DFT results

Au2Ga2HfLa (P-6m2) | HSE | theoretical electronic band gap: 0.00 eV
MgTiRhAl (F-43m), on the lattice of MgTiRhGa | HSE | theoretical electronic band gap: 1.15 eV
Rb4Au4Se2TeS (Imm2), at 2 GPa | r²SCAN | theoretical electronic band gap: 2.09 eV
BiCaClMg (R-3m) | evGW0@r2SCAN | theoretical electronic band gap: 2.26 eV
Cu2IrZn (P4/mmm) | HSE03 | theoretical electronic band gap: 0.00 eV
AlGa3Se4 (C2) | r²SCAN | theoretical electronic band gap: 1.40 eV
AsO4Ta (I41/a) | LDA | theoretical electronic band gap: 2.00 eV
AuCa2NZn (P4/mmm) | r²SCAN | theoretical electronic band gap: 0.00 eV
WMoO6 (R3m), -1% uniaxial strain along [0001] | HSE | theoretical electronic band gap: 3.43 eV
WPt2Ni (I-4m2) | PBEsol+DMFT | theoretical electronic band gap: 0.00 eV
Zr3NbN4 (I4/mmm) | HSE | theoretical electronic band gap: 0.00 eV
γ-CdH2O2 | r2SCAN+D3(BJ)-ATM | theoretical electronic band gap: 2.32 eV; vs lab value: CdH2O2 (P-3m1): band gap = 4.45 eV (nanostructure, 40 nm, optical absorption)
AlGa2In2N5 (R3m) | HSE | theoretical electronic band gap: 1.61 eV
GePdS4 (P2/m), keeping the PdGeSe4 lattice | LDA (VWN) | theoretical electronic band gap: 0.27 eV
CHfN2Ta2 (Immm) | r2SCAN+SOC | theoretical electronic band gap: 0.00 eV
SeSnTe (P-3m1), biaxially strained by +3% in the (0001) plane, cell otherwise fixed | HSE | theoretical electronic band gap: 0.00 eV
ZrWIr6 (P4/mmm) | WC | theoretical electronic band gap: 0.00 eV
Br4GeNa2 (Cmmm), keeping the Na2SnBr4 lattice | HISS+SOC | theoretical electronic band gap: 3.68 eV
MgSe (Cm) | DSH | theoretical electronic band gap: 4.51 eV; vs lab value: MgSe (zincblende, F-43m): band gap = 4.0 eV
CsNaTe (P-6m2) | DD-RSH-CAM | theoretical electronic band gap: 3.13 eV
B2O6SnTi (R-3) | HISS | theoretical electronic band gap: 3.65 eV
Ta4Zr2C3 (P3m1) | r²SCAN | theoretical electronic band gap: 0.00 eV
BaGaAlS4 (P4/nbm) | DD-r2SCANH | theoretical electronic band gap: 4.70 eV
WHfSe3Te (P3m1), on the lattice of WTiSe3Te | M06-SX | theoretical electronic band gap: 0.00 eV